First-principles data

Q: What does r2SCAN meta-GGA give for MgMoO4 (magnesium molybdate) [I41/amd]?
A: The volume is 12.5 Å³ per atom.
When MgMoO4 (C2/m) is measured, the volume is 13.23 Å³/atom (293 K, diffraction).

Task: estimate the r²SCAN+rVV10 result for BaTiSe3 (barium titanium selenide) [P63mc].
Answer: volume 25.9 Å³ per atom